Calculated properties

formula & space group & case & method & remark & result & experiment \\
\hline
Co$_9$Fe & Amm2 & -3% uniaxial strain parallel to [010] & DFT (PBE) & - & magnetic moment per atom 1.7 μB/atom & - \\
InAg$_7$AuSb & Pm & - & DFT (PBEsol) & - & crystallographic density D$_x$ 10.54 g/cm^3; mean NN distance 2.833 Å; lattice parameter a 4.623 Å; b 2.978 Å; lattice constant c 13.59 Å; β (conventional cell) 90.82 degrees & - \\
cubic TiBaO$_3$ & - & - & WC & doubtful & hole effective mass (harmonic mean over directions) 1.183 m_0 & - \\
AlIn$_3$Y$_2$N$_6$ & Cm & - & DFT (LDA) & - & computed bandgap energy 0.5 eV & - \\
antifluorite K2Se & Fm-3m & - & GW (G0W0 from PBE) & - & computed bandgap energy 3.9 eV & - \\
Al3P2As & P3m1 & - & GW (G0W0 from PBE) & - & computed bandgap energy 2.0 eV & - \\
VAlC$_2$ & P3m1 & +1% uniaxial strain parallel to [0001] & DFT (PBEsol) & doubtful: the average over energy may be far from the value at the Fermi level itself, and can even change the other way & electronic DOS in a window of about ±0.4 eV centered on the Fermi energy 0.355 states/eV per atom; spin polarization near E$_F$ 8.96 % & - \\
Sb$_4$S$_3$SeTe$_2$ & - & sheet & DFT (r2SCAN) & doubtful & electron affinity χ 4.4 eV & - \\
Ca2TiSnO6 & P4/mmm & - & DFT (PBE) & - & hole effective mass (harmonic mean over directions) 1.213 m_0 & - \\
Sr2PbTiO6 & P4/mmm & - & DFT (r2SCAN) & doubtful: it includes the strain energy of another functional's geometry & E$_{form}$ -2.6 eV/atom & - \\
RuCoVSi6 & P3m1 & - & PET-OMat-S (machine-learned potential) & - & wavenumber of the lowest-lying optical phonon at the Brillouin zone centre (negative if imaginary) 110.2 cm-1 & - \\
ZrSiO$_4$ & P2 & - & AM05 & - & computed minimum direct energy gap 4.646 eV & - \\
diamond (C) & - & at p = 6 GPa & DFT (PBEsol) & - & lattice parameter a 3.543 Å; crystallographic density D$_x$ 3.587 g/cm^3; mean NN distance 1.534 Å; minimum first-shell distance around C 1.534 Å; distance from C to its farthest first-shell neighbor 1.534 Å; relative volume change -1.296 % & C (diamond, Fd-3m) at ambient pressure: a = 3.56 Å (298 K), density = 3.51 g/cm³ (298 K, type I) \\
HfFeAs & Pnma & - & DFT (PBE) & - & largest single-site spin moment (m$_{max}$) 0.440 μ_B & - \\
Au & Fm-3m & - & EAM (force field) & - & volume per atom 17 A^3/atom & volume = 16.88 Å³/atom (293 K, diffraction) \\
Sn$_2$Si$_3$C$_4$Ge & Cm & - & DFT (r2SCAN) & doubtful: the k-mesh, or the interpolation on it, may be too coarse & electronic DOS in a window of about ±0.2 eV centered on the Fermi energy 0.097 states/eV per atom & - \\